Computed values

Q: What does BLYP give for triclinic Ba2LaRuO6 [P-1] (remark: not the ground state)?
A: The largest spin moment on one atom is 1.888 μB.
In experiments on it, the ordered moment is 1.96 μB (powder, for Ru, neutron diffraction).

Q: What does DFT-PBEsol give for orthorhombic ordered Sr0.25Ca0.75Mg0.25Zn0.75 [Fmmm]?
A: The calculated band gap is 0.00 eV.

Task: estimate the DFT (r2SCAN) result for the point defect W_Ni in fcc Ni (1 in every 27 substituted) (remark: doubtful).
Answer: density of states within about 0.4 eV of the Fermi level 1.129 states/eV per atom and net spin moment of the cell 16.08 μB

Q: What does hybrid DFT (HSE06) give for triclinic AgZnGaSe3 [P1]?
A: The lattice constant a is 13.62 Å, the lattice constant b is 4.027 Å, the lattice constant c is 5.952 Å, the density is 5.421 g/cm³, the mean distance to the nearest neighbour is 2.451 Å and the mean distance from Ga to its 4 nearest neighbours is 2.438 Å.

Task: estimate the DFT-PBEsol result for orthorhombic TiAl [Pmma].
Answer: density of states within about 0.2 eV of the Fermi level 1.063 states/eV per atom

Q: What does DFT (r2SCAN) give for tetragonal V2Cr3 [I4/mmm]?
A: The density of states within about 0.4 eV of the Fermi level is 0.744 states/eV per atom.

Q: What does SCAN give for orthorhombic CaHF [Pmc21] (remark: doubtful: it includes the strain energy of another functional's geometry)?
A: The energy of mixing from CaF2 and CaH2 in the Pnma structure is 23.12 meV/atom.

Task: estimate the hybrid DFT (HSE06) result for the point defect Si_Cu^0 in wurtzite-stannite Cu2MnSiS4 (supercell size: 32 atoms, reference: pure elements) (remark: doubtful: it includes the strain energy of another functional's geometry).
Answer: formation energy 3.35 eV

Q: What does DFT-PBEsol give for the (110) surface of MgMnAu2 [P4/mmm] (11.3 Å film)?
A: The work function is 4.31 eV.

Task: estimate the DFT (r2SCAN) result for a (100)-oriented surface of tetragonal IrRh2Zn [I4/mmm] (t_film = 3.8 Å).
Answer: work function 4.97 eV

Q: What does DFT (r2SCAN) give for a (001)-oriented surface of monoclinic KGaSe2 [C2/c] (t_film = 10.7 Å)?
A: The electron affinity is 2.58 eV.

Task: estimate the AM05 result for Sb substituting for Si (site 1 of 3) in Zr2Co12Si7 [P-6] (1 in 14) (remark: doubtful).
Answer: net spin moment of the cell 0.461 μB and largest spin moment on one atom 0.040 μB

Task: estimate the TASK result for the point defect V_Cl^0 in trigonal CsMnBiCl6 [P312] (27-atom simulation cell) (remark: doubtful: the run may have ended in a false, metastable or unconverged electronic or spin state).
Answer: net spin moment of the cell 16 μB

Task: estimate the OFR2 result for the (010) surface of Ga4BNP4 [Cm] (5.4 Å film).
Answer: electron affinity 4.83 eV

Q: What does DFT (r2SCAN) give for V substituting for Nb in Nb3Ga2C [P4132] (1 in 12)?
A: The calculated gap between filled and empty levels is 0.000 eV.

Task: estimate the DFT-PBEsol result for a neutral Ge-on-I antisite (next to 2 Ge) in Cs2GeI4 [I4/mmm] (35-atom cell).
Answer: calculated gap between filled and empty levels 0.191 eV and calculated widest gap near the Fermi level 0.346 eV

Task: estimate the hybrid DFT (HSE06) result for a (100)-oriented surface of tetragonal IrRhNi2 [I-4m2] (t_film = 3.6 Å).
Answer: work function 5.21 eV

Task: estimate the DFT (LDA) result for Sb substituting for S (site 4 of 5) in 15R-ZnS [R3m] (20% Sb) (remark: doubtful).
Answer: net spin moment of the cell 0.305 μB and largest spin moment on one atom 0.129 μB

Q: What does DFT-PBEsol give for the point defect Ge_In in a sheet of InSbO3 (1 in every 6 substituted)?
A: The ionization potential is 3.09 eV.

Task: estimate the r2SCAN+D3(BJ) result for the point defect C_N (next to 6 Mo) in hexagonal TiMo3N4 [P63/mmc] (4.17% C-doped).
Answer: density of states within about 0.4 eV of the Fermi level 0.438 states/eV per atom

Task: estimate the DFT (LDA) result for the (10-10) surface of Bi2AsSe [R-3m] (10.6 Å film).
Answer: work function 4.39 eV

Q: What does SevenNet-0 (machine-learned potential) give for tetragonal Ti4MnFe2Pd [P4/mmm]?
A: The energy of mixing from Ti4Mn3Pd and Ti4Fe3Pd in the P4/mmm structure is -20.58 meV/atom.

Q: What does HISS give for a (11-20)-oriented surface of rhombohedral ordered Ba0.5Sr0.5Te [R3m] (t_film = 7.0 Å)?
A: The electron affinity is 2.08 eV.

Q: What does hybrid DFT (HSE06) give for the point defect Ni_Co (site 3 of 3) in tetragonal TaCo3 [I4/mmm] (1 in every 24 substituted)?
A: The density of states within about 0.4 eV of the Fermi level is 0.472 states/eV per atom.